{"formula": "intermetallic Ir3Co4Ru", "sg": "Cm, No. 8", "xc": "r²SCAN", "near-Fermi-level density of states (DOS, window half-width ≈ 0.2 eV) [states/eV per atom]": 1.173, "spin polarization near the Fermi level [%]": -22.51, "largest single-site spin moment (m_max) [Bohr magnetons]": 2.120}
{"formula": "intermetallic PtCu6In", "sg": "P-6m2, No. 187", "xc": "WC", "near-Fermi-level density of states (DOS, window half-width ≈ 0.2 eV) [states/eV per atom]": 0.334}
{"formula": "intermetallic CsKMgPb", "sg": "Ama2, No. 40", "xc": "GGA-PBEsol", "near-Fermi-level density of states (DOS, window half-width ≈ 0.2 eV) [states/eV per atom]": 0.404, "Voigt–Reuss–Hill shear modulus [GPa]": 5.44, "E_Hill [GPa]": 14.14, "E − E(P21/m) [meV atom⁻¹]": 6.97, "VRH Poisson's ratio": 0.299, "vL (polycrystal) [km s⁻¹]": 2.213}
{"formula": "intermetallic HfMn2Zn3", "sg": "P4/mmm, No. 123", "case": "fixed HfTi2Zn3 cell", "xc": "HSE", "near-Fermi-level density of states (DOS, window half-width ≈ 0.2 eV) [states/eV per atom]": 0.364, "spin polarization near the Fermi level [%]": -2.28, "single-crystal elastic constant C13 [GPa]": 74.20, "single-crystal elastic constant C33 [GPa]": 123.4, "single-crystal elastic constant C44 [GPa]": 83.83, "largest single-site spin moment (m_max) [Bohr magnetons]": 4.327}
{"formula": "Co2Pd2Mn", "sg": "I4mm", "xc": "HSE", "near-Fermi-level density of states (DOS, window half-width ≈ 0.2 eV) [states/eV per atom]": 0.365, "spin polarization near the Fermi level [%]": -44.94, "largest single-site spin moment (m_max) [Bohr magnetons]": 3.989}
{"formula": "Sn2TaS2Se4", "sg": "C2/m, No. 12", "xc": "HSE06+D3(BJ)", "near-Fermi-level density of states (DOS, window half-width ≈ 0.2 eV) [states/eV per atom]": 0.106}
{"formula": "Heusler AlCo2Nb", "sg": "Fm-3m, No. 225", "case": "uniaxially strained by -0.5% along [001]", "lab value": "unstrained AlCo2Nb (Fm-3m): ordered moment = 0.67 μB (for Co)", "xc": "vdW-DF-cx", "near-Fermi-level density of states (DOS, window half-width ≈ 0.2 eV) [states/eV per atom]": 0.406, "mean Fermi velocity ⟨vF⟩ [10⁵ m/s]": 2.857, "spin polarization near the Fermi level [%]": 33.81, "largest single-site spin moment (m_max) [Bohr magnetons]": 0.993}
{"formula": "intermetallic CrGa", "sg": "P213, No. 198", "xc": "r²SCAN", "remark": "not the ground state; doubtful", "near-Fermi-level density of states (DOS, window half-width ≈ 0.2 eV) [states/eV per atom]": 0.934}